Within PET-OMAD-S (machine-learned potential), Al1 P1 S4 in I4̄, No. 82 (remark: without LO-TO splitting) is found to have an ω_max(Γ) of 538 1/cm. Within DFT (PBEsol), MnAl in Pm-3m (remark: without LO-TO splitting) is found to have an ω_max(Γ) of 347 1/cm. Within DFT (PBEsol), ordered PbS₀.₅Se₀.₂₅Te₀.₂₅ in P3m1, No. 156 (remark: without LO-TO splitting) is found to have an ω_max(Γ) of 225 1/cm. Within r2SCAN meta-GGA, ordered Zr₀.₅Ti₀.₅O₂ in Pmma, No. 51 (-1.5% equibiaxial strain in (001)) (remark: without LO-TO splitting) is found to have an ω_max(Γ) of 707 1/cm. Experimentally, unstrained Zr0.5Ti0.5O2 (alloy, Pbcn) has a highest zone-centre phonon of 799 cm⁻¹ (Raman spectroscopy). Within DFT-LDA, GeGa2Te4 in I-4m2 (remark: without LO-TO splitting) is found to have an ω_max(Γ) of 165 1/cm. Mg1 Nb2 O9 Sr3 in P3̄m1, No. 164 (keeping the Ba₃MgNb₂O₉ lattice) was studied in r2SCAN meta-GGA (remark: without LO-TO splitting), where its ω_max(Γ) equals 792 1/cm. Within Stillinger-Weber (force field), wurtzite CdTe in P63mc (remark: without LO-TO splitting) is found to have an ω_max(Γ) of 204 1/cm. Experimentally, CdTe (F-43m) has a highest zone-centre phonon of 141 cm⁻¹ (Raman scattering). Co1 Ge3 Pt3 Si1 in Pm, No. 6 was studied in MACE-MPA-0 (machine-learned potential) (remark: without LO-TO splitting), where its ω_max(Γ) equals 301 1/cm. Within GFN1-xTB (tight binding), Al1 Ga2 P3 in I4̄m2, No. 119 (-0.8% equibiaxial strain in (001)) (remark: without LO-TO splitting) is found to have an ω_max(Γ) of 391 1/cm. Within DFT (PBEsol), CuAu-ordered InGaSb2 in P-4m2 (+1.6% uniaxial strain along [100]) (remark: without LO-TO splitting) is found to have an ω_max(Γ) of 202 1/cm. Al2 Ni1 Ru1 in P4/mmm, No. 123 (under biaxial strain of +3% in the (001) plane, other dimensions fixed) was studied in PET-OMat-S (machine-learned potential) (remark: without LO-TO splitting), where its ω_max(Γ) equals 376 1/cm. HgZn7S6Se2 in Cm was studied in Stillinger-Weber (force field) (remark: without LO-TO splitting), where its ω_max(Γ) equals 460 1/cm. Within r2SCAN+D3(BJ)-ATM+SOC, C1 W1 in Fm3̄m, No. 225 (-1.5% equibiaxial strain in (110)) (remark: without LO-TO splitting) is found to have an ω_max(Γ) of 455 1/cm. CoAl3 in Pm-3m (+3% uniaxial strain along [111], other dimensions held) was studied in DFT (PBEsol) (remark: without LO-TO splitting), where its ω_max(Γ) equals 409 1/cm. Within GFN1-xTB (tight binding), WMo3S8 in Imm2 (remark: doubtful: it relaxed to a cell whose proportions differ from the given one's by over 8%; without LO-TO splitting) is found to have an ω_max(Γ) of 429 1/cm. Within r2SCAN meta-GGA, α-Ti in P6₃/mmc, No. 194 (remark: without LO-TO splitting) is found to have an ω_max(Γ) of 170 1/cm. Within DFT (PBE), ordered Hf₀.₂₅Ti₀.₇₅O₂ in P4̄m2, No. 115 (remark: without LO-TO splitting) is found to have an ω_max(Γ) of 686 1/cm. Within MACE-MPA-0 (machine-learned potential), N4 Nb1 Ta2 Zr1 in P2/m, No. 10 (remark: without LO-TO splitting) is found to have an ω_max(Γ) of 484 1/cm. ordered NaTa₀.₅Nb₀.₅O₃ in R3̄, No. 148 was studied in DFT (PBE) (remark: without LO-TO splitting), where its ω_max(Γ) equals 901 1/cm. Within MACE-MPA-0 (machine-learned potential), K1 O6 Sc1 Zr2 in P4/mmm, No. 123 (remark: without LO-TO splitting) is found to have an ω_max(Γ) of 827 1/cm. Within SevenNet-l3i5 (machine-learned potential), In2 La1 Lu1 O6 in I4̄2m, No. 121 (remark: without LO-TO splitting) is found to have an ω_max(Γ) of 759 1/cm. Within PBE+D3(BJ), ordered SnS₁.₅Se₀.₅ in Cm, No. 8 (remark: without LO-TO splitting) is found to have an ω_max(Γ) of 319 1/cm. Within PET-OMat-S+D3(BJ) (machine-learned potential), Ca1 H2 in Fm3̄m, No. 225 (remark: without LO-TO splitting) is found to have an ω_max(Γ) of 987 1/cm. cubic Rb₂Se was studied in r2SCAN meta-GGA (remark: without LO-TO splitting), where its ω_max(Γ) equals 101 1/cm.